Calculated properties

HfO2 in P42/nmc, -0.5% uniaxial strain along [001] by DFT (PBE) → min. optical phonon freq. at Γ (imag. as negative) 47.23 1/cm, average ε_∞ 5.034; vs measured: unstrained HfO2 (phase not stated): electronic permittivity 4 (from refractive index squared)
tetragonal germania (GeO2) in I41/amd, fixed TiO2 cell by DFT (PBEsol) → min. optical phonon freq. at Γ (imag. as negative) 170.3 1/cm, average ε_∞ 4.434, n_∞ (orientational average) 2.106; vs measured: unstrained GeO2 (P42/mnm): electronic permittivity 4.4 (along c); unstrained GeO2 (amorphous): refractive index 1.61 (at 587.1 nm)
trigonal Ga4TeSeS2 in P3m1, [1-100] axis strained by +2%, remaining dimensions unchanged by PBE+D3(BJ) → min. optical phonon freq. at Γ (imag. as negative) 21.95 1/cm
rhombohedral Zr5C3Si2 in R-3m by PET-OMat-S (machine-learned potential) → min. optical phonon freq. at Γ (imag. as negative) 68.00 1/cm
cubic Sr2ZrTiO6 in Fm-3m, fixed Ba2ZrTiO6 cell by DFT (PBEsol) → min. optical phonon freq. at Γ (imag. as negative) -121.3 1/cm, average ε_∞ 5.401, n_∞ (orientational average) 2.324, linear birefringence (e-ray index minus o-ray index) 0.000
rhombohedral Cd2SSe in R3m, +1.5% biaxial strain parallel to (0001), zero out-of-plane strain by PBE+D3 → min. optical phonon freq. at Γ (imag. as negative) 35.91 1/cm
tetragonal La2ScGaO6 in P4/mmm by SevenNet-l3i5 (machine-learned potential) → min. optical phonon freq. at Γ (imag. as negative) -117.3 1/cm
orthorhombic TaWO5 in Amm2 by PET-OMat-S (machine-learned potential) → min. optical phonon freq. at Γ (imag. as negative) 50.23 1/cm
monoclinic Al4As2NSb in Pm by PET-OMat-S (machine-learned potential) → min. optical phonon freq. at Γ (imag. as negative) 68.84 1/cm
monoclinic GaAlB2N4 in Cm, [001] axis strained by +3%, remaining dimensions unchanged by DFT (PBEsol) → min. optical phonon freq. at Γ (imag. as negative) 188.9 1/cm, average ε_∞ 5.256, n_∞ (orientational average) 2.293
rhombohedral tetratantalum hafnium pentacarbide (HfTa4C5) in R-3m by DFT (PBEsol) → min. optical phonon freq. at Γ (imag. as negative) 92.18 1/cm
trigonal Al3As2Sb in P3m1, +1% biaxial strain parallel to (0001), zero out-of-plane strain by DFT (r2SCAN) → min. optical phonon freq. at Γ (imag. as negative) 40.34 1/cm
NaBiS2 in R-3m, at 4.5 GPa by DFT (PBEsol) → min. optical phonon freq. at Γ (imag. as negative) 107.9 1/cm, average ε_∞ 8.918
trigonal CdZnSSe in P3m1, -2.4% biaxial strain parallel to (0001) by SevenNet-0 (machine-learned potential) → min. optical phonon freq. at Γ (imag. as negative) 49.07 1/cm
orthorhombic Ga2SbAs3 in Imm2 by PET-MAD-S 1.6 (machine-learned potential) → min. optical phonon freq. at Γ (imag. as negative) 62.76 1/cm
rhombohedral IGZO (InGaZnO4) in R3m by DFT (PBEsol) → min. optical phonon freq. at Γ (imag. as negative) 86.46 1/cm
rhombohedral ZnAl in R-3m, fixed CdAl cell by PET-MAD-S 1.6 (machine-learned potential) (remark: doubtful: it relaxed to a cell whose proportions differ from the given one's by over 8%) → min. optical phonon freq. at Γ (imag. as negative) 66.44 1/cm
C11b NbSi2 in I4/mmm by DFT (PBE) → min. optical phonon freq. at Γ (imag. as negative) 253.5 1/cm
hexagonal In3ClBr2 in P-6m2 by DFT-LDA → min. optical phonon freq. at Γ (imag. as negative) 32.07 1/cm
trigonal Fe3PtSeTe3 in P3m1 by SevenNet-0 (machine-learned potential) → min. optical phonon freq. at Γ (imag. as negative) -28.16 1/cm
rhombohedral PbSc2B2Se7 in R32 by MACE-MPA-0 (machine-learned potential) → min. optical phonon freq. at Γ (imag. as negative) -27.05 1/cm
Bi2S3, sheet, on the lattice of Bi2Se3 by PET-OMat-S (machine-learned potential) → min. optical phonon freq. at Γ (imag. as negative) 35.08 1/cm
cubic CuWMoAl in F-43m by SevenNet-l3i5 (machine-learned potential) → min. optical phonon freq. at Γ (imag. as negative) 112.6 1/cm
ilmenite-type lithium niobate in R-3, at p = 12 GPa by WC → min. optical phonon freq. at Γ (imag. as negative) 177.2 1/cm
monoclinic W2SiGeO8 in Pm by SevenNet-l3i5+D3(BJ) (machine-learned potential) (remark: doubtful: it relaxed to a cell whose proportions differ from the given one's by over 8%) → min. optical phonon freq. at Γ (imag. as negative) 93.48 1/cm
orthorhombic Al4PAs3 in Amm2 by DFT (PBEsol) → min. optical phonon freq. at Γ (imag. as negative) 70.85 1/cm
SnCd2Se3 in I4/mmm by PET-OMAD-S (machine-learned potential) → min. optical phonon freq. at Γ (imag. as negative) 30.48 1/cm
cubic tungsten trisulfide (WS3) in Pm-3m by DFT-LDA (remark: doubtful) → min. optical phonon freq. at Γ (imag. as negative) 61.98 1/cm
gamma-gallium selenide in R3m, +2% biaxial strain parallel to (0001) by PBE+D3(BJ) → min. optical phonon freq. at Γ (imag. as negative) 55.16 1/cm
orthorhombic tridymite (silica) in C2221, +1.6% uniaxial deformation along [100] by non-SCC DFTB (tight binding) → min. optical phonon freq. at Γ (imag. as negative) 52.39 1/cm
trigonal Ga3Al3As5P in P3m1 by PET-OMat-S (machine-learned potential) → min. optical phonon freq. at Γ (imag. as negative) 41.50 1/cm
hexagonal gallium phosphide (GaP) in P63mc, fixed InP cell by DFT-LDA → min. optical phonon freq. at Γ (imag. as negative) 85.43 1/cm